How well do first-principles methods describe Pb5Ge3O11 (P3)?

### Lattice constant c
| source | value | notes |
|---|---|---|
| lab | 10.624 Å | ferroelectric, trigonal P3 |
| lab | 10.663 Å | 298 K, diffraction |
| r2SCAN | 10.73 Å | calculated |
| PBE | 10.94 Å | calculated |
| HSE06 | 10.83 Å | calculated |
| RPBE | 11.23 Å | calculated |
| rev-vdW-DF2 | 10.76 Å | calculated |
| r2SCAN+D3 | 10.65 Å | calculated |
| PBEsol | 10.69 Å | calculated |
| r2SCAN+rVV10 | 10.63 Å | calculated |
| vdW-DF3-opt2 | 10.74 Å | calculated |
| LDA | 10.52 Å | calculated |
| r2SCANh | 10.71 Å | calculated |
| PBE0 | 10.82 Å | calculated |
| AM05 | 10.8 Å | calculated |
| vdW-DF-cx | 10.69 Å | calculated |